First-principles data

NaAgCl2 (R-3m) was studied in PBE0, where its calculated band gap equals 4.8 eV.
Within rev-vdW-DF2, HfTi3N4 (#12) is found to have a calculated band gap of 0.0 eV.
Within LDA, LaYAl2O6 (#155) (-1% uniaxial strain along [0001]) is found to have a calculated band gap of 4.4 eV.
Within HSE06@PBE, Ba2YNbO6 (Fm-3m) (-0.75% biaxial strain in the (110) plane) is found to have a calculated band gap of 4.8 eV. Experimentally, unstrained Ba2YNbO6 (Fm-3m) has a band gap of 3.8 eV (powder, diffuse reflectance).
Within HSE06, Cd2SSe (#156) (+2% uniaxial strain along [0001]) is found to have a calculated band gap of 1.3 eV.
Within PBE+U, rhombohedral bismuth iron oxide (+2% uniaxial strain along [0001]) is found to have a calculated band gap of 2.2 eV.
B1 lithium chloride was studied in GW (G0W0 from PBEsol), where its calculated band gap equals 9.0 eV. Experimentally, it has a band gap of 9.4 eV (NaCl structure).
Within GLLB-SC, CdZn3Se4 (#215) (+1.6% biaxial strain in the (001) plane) is found to have a calculated band gap of 1.9 eV. Experiment gives CdZn3Se4 (alloy, F-43m) a band gap of 2.46 eV (film, 15 K, photoluminescence).
KInP2S7 (#5) (+1.5% biaxial strain in the (010) plane) was studied in HSE06@PBE, where its calculated band gap equals 3.1 eV.
ilmenite-type lithium metaarsenate was studied in HSE06@PBE, where its calculated band gap equals 5.5 eV.
Within PBE+U, spinel MnIn2O4 (+1.5% biaxial strain in the (001) plane, other dimensions held) is found to have a calculated band gap of 0.9 eV.
Within PBEsol+D3(BJ), HgZnSSe (#156) (-0.8% biaxial strain in the (0001) plane) is found to have a calculated band gap of 0.0 eV.
Pb2TiSnO6 (#123) was studied in PBE, where its calculated band gap equals 1.8 eV.
K3LaBr6 (#225) was studied in HSE06@PBE, where its calculated band gap equals 4.9 eV.
HfTiS4 (#65) (on the lattice of HfTiSe4) was studied in LDA (remark: doubtful: the gap is so narrow that the bands may be crossed or inverted), where its calculated band gap equals 0.1 eV.
Within HSE03, Li4ScNbN4 (#10) (on the lattice of Li4YNbN4) is found to have a calculated band gap of 1.7 eV.
Within PBEsol, ZrSiC2 (#156) is found to have a calculated band gap of 0.7 eV.
SnSi4C3Ge2 (#156) (at 10 GPa) was studied in PBEsol, where its calculated band gap equals 0.0 eV.
Within LAK, Al4GaN5 (#166) is found to have a calculated band gap of 4.3 eV.
Within WC, a nanosheet of germanium(II) telluride (GeTe) is found to have a calculated band gap of 0.7 eV.
β-trisilicon tetranitride (+3% shear strain between [11-20] and [1-100]) was studied in HSE06@PBE, where its calculated band gap equals 5.8 eV. In the lab, unstrained Si3N4 (amorphous) shows a band gap of 5.0 eV (298 K).
carborundum (SiC) (#25) (+3% biaxial strain in the (100) plane) was studied in PBEsol, where its calculated band gap equals 0.0 eV. Experiment gives unstrained SiC (phase not stated) a band gap of 3.0 eV (298 K).
Within r2SCAN+D3(BJ), SnGe2SiO8 (#12) (+3% biaxial strain in the (001) plane, other dimensions held) is found to have a calculated band gap of 2.1 eV.
Within HSE06@PBE, Li4NCl (#166) (-2% biaxial strain in the (0001) plane) is found to have a calculated band gap of 2.8 eV.
Within HSE06@PBE, InGaO3 II (-3% biaxial strain in the (11-20) plane) is found to have a calculated band gap of 3.5 eV. Measurements on unstrained InGaO3 (β-Ga2O3 type, C2/m) find a band gap of 3.3 eV (approximate).
Within r2SCAN, MgCAg3 (#221) is found to have a calculated band gap of 0.0 eV.
VNiP (F-43m) (+1.2% shear strain between [001] and [110]) was studied in PBE, where its calculated band gap equals 0.0 eV.
Within r2SCAN+D4, Mg2CdZnSe4 (Cm) is found to have a calculated band gap of 2.1 eV.
orthorhombic molybdenum digermanide (+2.4% uniaxial strain along [100]) was studied in PBEsol, where its calculated band gap equals 0.0 eV. In the lab, unstrained MoGe2 (phase not stated) shows a band gap of 0 eV (metallic, no gap).
GaAlO3 (#8) was studied in HSE06@PBE, where its calculated band gap equals 5.0 eV. Measurements on GaAlO3 (alloy, R-3c) find a band gap of 6.45 eV (film, XPS energy-loss onset).
Ge5Si3 (#25) (-0.75% uniaxial strain along [100]) was studied in PBEsol, where its calculated band gap equals 0.4 eV.
Within rVV10, B2NAs (#164) (on the lattice of B2NP) is found to have a calculated band gap of 0.0 eV.